compound; space group; case; functional; remark; volume [Å³/atom]; measured
KMgAs; #186; -; DFT-PBEsol; -; 32.4; -
In2O3; C2/m; +1% uniaxial strain along [001]; DFT-PBEsol; -; 13.3; unstrained In2O3 (R-3c): volume 12.61 Å³/atom (diffraction)
Mo3ZrN2; #38; pressurized to 15 GPa; DFT-PBEsol; -; 12.3; -
PtAuNiAl; #47; pressurized to 9 GPa; CHGNet 0.3.0 (machine-learned potential); -; 13.9; -
cubic ZnS; -; +2.4% uniaxial deformation along [111]; WC; -; 19.5; unstrained ZnS (F-43m): volume 19.78 Å³/atom (diffraction)
HfZr2Ti2N5; #166; -2% uniaxial deformation along [0001]; DFT-PBEsol; -; 10.6; -
rutile VO2; #136; -; SevenNet-l3i5 (machine-learned potential); doubtful: it relaxed to a cell whose proportions differ from the given one's by over 8%; 10.3; volume 9.77 Å³/atom (diffraction)
AlB3N4; #44; pressurized to 3 GPa; rev-vdW-DF2; -; 9.4; -
MgZn2O3; P-3m1; +3% biaxial strain in the (0001) plane; DFT-PBE; -; 10.4; -
Pb2BiTaS6; #12; -; DFT-PBE; -; 25.5; -
AlSbO4; #152; -; DFT-PBE; -; 16.4; -
MgCl2; #136; (001) biaxial strain, ε = -1%; MACE-MPA-0 (machine-learned potential); -; 22.2; unstrained MgCl2 (P-3m1): volume 22.68 Å³/atom (diffraction)
ThReB4; Cmmm; +1% biaxial strain in the (001) plane; MACE-MPA-0 (machine-learned potential); -; 11.3; -
Ba3AlNbO7; I4mm; -; DFT-PBEsol; -; 14.4; -
Ni2GeSi; #25; (001) biaxial strain, ε = +1%; DFT-PBEsol; -; 12.2; -
MgZn3O4; #25; -1.6% uniaxial deformation along [100]; DFT-r2SCAN; -; 11.8; -
InLiO; P4/mmm; -; DFT (LDA); -; 12.8; -
SrSnO3; #74; (001) biaxial strain, ε = -4.5%; rigid-ion Morse (force field); -; 12.6; unstrained SrSnO3 (Pnma): volume 13.13 Å³/atom (diffraction)
TiC; P63mc; -; PET-OMAD-S (machine-learned potential); -; 10.9; TiC (Fm-3m): volume 10.13 Å³/atom (diffraction)
V2Se5; #139; pressurized to 6 GPa; PET-OMat-S (machine-learned potential); -; 28.8; -
NiCu2Sn; #59; -; PET-OMat-S (machine-learned potential); -; 13.8; NiCu2Sn (Fm-3m): volume 13.26 Å³/atom (diffraction)
SnGe3Te4; #12; +0.8% uniaxial deformation along [001]; PET-MAD-S 1.6 (machine-learned potential); -; 28.2; -
Al3GaAs4; P-43m; +4.5% biaxial strain in the (111) plane; GFN1-xTB (tight binding); -; 23.6; -
TaHfC2; #187; -; PET-MAD-S 1.6 (machine-learned potential); -; 12.4; -
ScGa3O6; #8; (001) biaxial strain, ε = +0.8%; PET-OMat-S (machine-learned potential); -; 11.2; -
TiMo; #65; -; DFT-PBE; -; 15.9; -
W3MoTe8; #187; -; rVV10; -; 26.6; -
wurtzite GaN; #186; -0.5% uniaxial deformation along [11-20]; GFN1-xTB (tight binding); -; 12.9; unstrained GaN (P63mc): volume 11.52 Å³/atom (diffraction)
TaCuAl10; #148; -; PET-OMat-S (machine-learned potential); -; 16.1; -
Cs2Sn2Br3I3; Cmmm; -1.5% uniaxial strain along [100]; DFT-PBEsol; -; 41.9; -
PbSi5Ge6; #156; -; RPBE; -; 24.7; -
vacancy-ordered double perovskite Rb2SnBr6; Fm-3m; -1.5% biaxial strain in the (110) plane; PET-OMat-S+D3(BJ) (machine-learned potential); -; 33.5; -